1. ordered Ga0.2In0.6Al0.2N (Imm2): HSE06 hybrid DFT theoretical density 6.301 g/cm3, ⟨dNN⟩ 2.043 Å, unit-cell edge length a 3.359 Å, b lattice parameter 3.360 Å, c 23.87 Å, mean distance d_avg of the 4 nearest atoms from the Ga site 1.983 Å
2. Cu4PdSr (P-6m2), (0001)-plane biaxial strain: +0.75%: HSE06 hybrid DFT theoretical bandgap energy 0.00 eV
3. FeGaMn4 (C2/m): DFT (PBEsol) (remark: doubtful) theoretical bandgap energy 0.00 eV
4. Ca3FeN3 (Cmcm): PBEsol+DMFT highest long-lived on-site d-electron moment in the paramagnetic (PM) phase 2.626 Bohr magnetons, largest equal-time local magnetic moment of any d shell 2.891 Bohr magnetons
5. CuF4Sr (I4/mcm): r²SCANh magnetization M 0.17 μB per atom
6. Al5As4InP2 (P3m1), under uniaxial strain of +2% in the [1-100] direction, other dimensions fixed: HSE06 hybrid DFT ⟨dNN⟩ 2.450 Å, d_min(In–first shell) 2.561 Å, d_max from In to its first coordination shell 2.568 Å
7. Be2Cd3Se4Te (R3m), under uniaxial strain of +3% in the [0001] direction: HSE06 hybrid DFT V/N 25.4 Å3/atom
8. Al5HfNi2 (I4/mmm): HSE06 hybrid DFT theoretical bandgap energy 0.00 eV
9. GaO4Ta (Cmmm): DFT-LDA V/N 10.7 Å3/atom
10. InPd3 (Pm-3m), (110)-plane biaxial strain: +2.4%: r2SCAN meta-GGA near-Fermi-level density of states (DOS, window half-width ≈ 0.2 eV) 0.753 states/eV per atom, average band velocity magnitude at EF 3.737 10⁵ m/s, strain-induced change in total energy 12.29 meV/atom, direction-averaged in-plane stress σip (positive for tension) 5.103 GPa
11. Cu2PbS4Zn (P-42m): TASK theoretical bandgap energy 0.00 eV
12. Au9NiTa2 (P4/mmm): EAM (force field) (remark: doubtful: it relaxed to a cell whose proportions differ from the given one's by over 8%) lowest zone-centre optic mode frequency (negative when imaginary) 39.29 1/cm
13. MoS10Sn4 (P-3m1): r²SCAN+rVV10 theoretical bandgap energy 0.00 eV
14. Al2AsIn3N2P2 (Pm): r2SCAN meta-GGA V/N 19.5 Å3/atom
15. B2Ge2H12N2 (P21/c), at 2 GPa: LAK directional harmonic mean hole mass ⟨1/mh*⟩⁻¹ 1.359 mₑ
16. bcc SF6 (Im-3m), at 2 GPa: PET-OMAD-S+D3(BJ) (machine-learned potential) V/N 12.6 Å3/atom; vs observed: SF6 (C2/m) at ambient pressure: volume = 12.64 Å³/atom (diffraction)
17. gamma-MnS, magnetic ordering: 90° spiral: DFT (PBEsol) ⟨dNN⟩ 2.397 Å
18. InNi4U (F-43m), under uniaxial strain of +1.5% in the [110] direction: HSE06 hybrid DFT magnetization M 0.58 μB per atom
19. AuMo2 (I4/mmm), at 10 GPa: DFT (PBEsol) near-Fermi-level density of states (DOS, window half-width ≈ 0.2 eV) 0.714 states/eV per atom, average band velocity magnitude at EF 5.674 10⁵ m/s
20. ordered Hf0.5Ti0.5VGe (Cmmm): r2SCAN meta-GGA E_f -0.65 eV per atom
21. SrCaSe4 (P4/nbm): PET-OMAD-S (machine-learned potential) bulk modulus K 48 GPa
22. Bi2CaO6 (P-31m): PET-MAD-S 1.6+D3(BJ) (machine-learned potential) V/N 14.6 Å3/atom
23. Pt2S2Se4V (P3m1), spin-restricted: r²SCAN+D3(BJ) V/N 20.3 Å3/atom
24. AlCo3RuTi3 (C2221): PET-OMat-S (machine-learned potential) V/N 13.3 Å3/atom
25. Y3PdIn5 (P-62m): PET-MAD-S 1.6 (machine-learned potential) lowest zone-centre optic mode frequency (negative when imaginary) 66.93 1/cm
26. S4Se6Sn4V (P3m1): r²SCAN+rVV10 magnetization M 0.07 μB per atom
27. In4AlP4As (R3m), -2% biaxial strain in the (11-20) plane: r2SCAN meta-GGA directional harmonic mean hole mass ⟨1/mh*⟩⁻¹ 0.217 mₑ, strain-induced change in total energy 8.920 meV/atom, direction-averaged in-plane stress σip (positive for tension) -2.858 GPa
28. Hg2U (P6/mmm): BEEF-vdW magnetization M 1.18 μB per atom
29. O2Pb2Se2Zr (I4/mmm): DFT (PBEsol) electron band mass 0.26 mₑ
30. Au3NaTe4Zr (P-42m), -3.6% (100) biaxial strain, out-of-plane dimension fixed: mTASK (remark: doubtful) electron band mass 0.97 mₑ
31. La (P63/m): r2SCAN meta-GGA (remark: doubtful: this method may have relaxed the cell to another structure than the given one) V/N 37.3 Å3/atom; vs observed: La (Fm-3m): volume = 37.03 Å³/atom (diffraction)
32. CGe3Si2Sn2 (Cmm2): DFT (PBEsol) V/N 21.2 Å3/atom